Computed values

Task: estimate the DFT-HSE06 result for BaPbO2 [Pmn21].
Answer: calculated least direct gap 3.05 eV

Q: What does r2SCAN+D4 give for NbO2 [P21/c]?
A: The calculated least direct gap is 0.80 eV.

Task: estimate the DFT-HSE06 result for δ-TaON.
Answer: calculated least direct gap 3.07 eV, density 8.96 g/cm³ and energy above competing phases 67 meV/atom
As measured, TaON (C2/m) has a smallest direct gap of 2.59 eV (powder, optical).

Task: estimate the HSEsol result for Na2TlTaTe4 [I-42m].
Answer: calculated least direct gap 1.41 eV and density 6.08 g/cm³

Q: What does DFT-HSE06 give for Ca2BeSb2 [Ibam]?
A: The calculated least direct gap is 0.99 eV.

Task: estimate the r2SCAN0 result for BeCl2 [I213].
Answer: calculated least direct gap 9.08 eV, density 1.67 g/cm³ and energy above competing phases 15 meV/atom
Experiment gives BeCl2 (orthorhombic, Ibam) a density of 1.9 g/cm³ (298 K).

Task: estimate the DFT-HSE06 result for Na3In3Te2Se4 [R3m].
Answer: calculated least direct gap 0.90 eV

Task: estimate the DFT-r2SCAN result for SrB2O4 [C2/c].
Answer: calculated least direct gap 5.73 eV

Q: What does DFT-HSE06 give for LaMgSnI [P-3m1]?
A: The calculated least direct gap is 1.35 eV.

Q: What does DFT-HSE06 give for Ca2(CN2)Te [C2/m]?
A: The calculated least direct gap is 2.93 eV.

Q: What does DFT-PBE give for CsMnCrF6 [Imma]?
A: The calculated least direct gap is 1.05 eV.

Task: estimate the DFT-r2SCAN result for MgNbO3 [R32].
Answer: calculated least direct gap 0.84 eV

Task: estimate the r2SCAN0 result for gamma-Na2BeF4 [Pnma].
Answer: calculated least direct gap 10.46 eV, density 2.58 g/cm³ and energy above competing phases -32 meV/atom
Experiment gives Na2BeF4 (Pnma) a density of 2.47 g/cm³ (orthorhombic, 298 K).

Q: What does DFT-HSE06 give for BeWO4 [F-43m]?
A: The calculated least direct gap is 6.72 eV, the density is 3.60 g/cm³ and the energy above competing phases is -6 meV/atom.

Task: estimate the DFT-HSE06 result for Lu2MgPtO6 [P21/c].
Answer: calculated least direct gap 4.03 eV

Task: estimate the r2SCANh result for ZnBe3O4 [P-43m].
Answer: calculated least direct gap 6.09 eV and density 4.08 g/cm³

Task: estimate the DFT-HSE06 result for TlAlSi2O6 [I4/mcm].
Answer: calculated least direct gap 5.15 eV

Task: estimate the HSEsol result for Li4BaSrTe4 [P2/m].
Answer: calculated least direct gap 2.87 eV, density 4.34 g/cm³ and energy above competing phases 12 meV/atom

Q: What does DFT-HSE06 give for ZnBe5N4 [P63mc]?
A: The calculated least direct gap is 4.27 eV.

Task: estimate the r2SCAN+U result for LiCoPO4 [Imma].
Answer: calculated least direct gap 2.97 eV
In the lab, LiCoPO4 (Pnma) shows an optical gap of 4.6 eV (powder, main absorption edge in diffuse reflectance).

Task: estimate the HSEsol result for Be3P2 [P42/nmc].
Answer: calculated least direct gap 1.28 eV, density 2.28 g/cm³ and energy above competing phases -87 meV/atom
In the lab, Be3P2 (α, Ia-3) shows a density of 2.25 g/cm³.

Q: What does DFT-HSE06 give for SrHfO3 [R-3c]?
A: The calculated least direct gap is 5.79 eV.
In experiments on SrHfO3 (Pnma), the band gap is 6.1 eV (film, spectroscopic ellipsometry).

Task: estimate the r2SCAN+rVV10 result for 1T-Gd2CBr2.
Answer: calculated least direct gap 0.62 eV

Q: What does DFT-HSE06 give for K2BiBr6 [P21/c]?
A: The calculated least direct gap is 0.67 eV.

Task: estimate the DFT-PBE result for KPbAs [P63mc].
Answer: calculated least direct gap 0.65 eV

Task: estimate the DFT-r2SCAN result for zircon-type YAsO4.
Answer: calculated least direct gap 4.87 eV

Q: What does DFT-HSE06 give for Cs2AgInCl6 double perovskite?
A: The calculated least direct gap is 2.37 eV.

Task: estimate the r2SCAN+rVV10 result for CuNi4O5 [C2/m].
Answer: calculated least direct gap 1.08 eV

Q: What does HSE06+D3 give for Lu2Te3 [R-3m]?
A: The calculated least direct gap is 2.18 eV, the density is 7.86 g/cm³ and the energy above competing phases is 63 meV/atom.
Measurements on Lu2Te3 (orthorhombic, Fddd) find a density of 7.8 g/cm³ (298 K).

Task: estimate the DFT-r2SCAN result for Eu3(PO4)2 [P-3].
Answer: calculated least direct gap 0.65 eV

Q: What does DFT-HSE06 give for Sr2PtO2 [I4/mmm]?
A: The calculated least direct gap is 1.33 eV, the density is 7.77 g/cm³ and the energy above competing phases is 85 meV/atom.

Task: estimate the DFT-HSE06 result for BaAu2SiS4 [I222].
Answer: calculated least direct gap 2.11 eV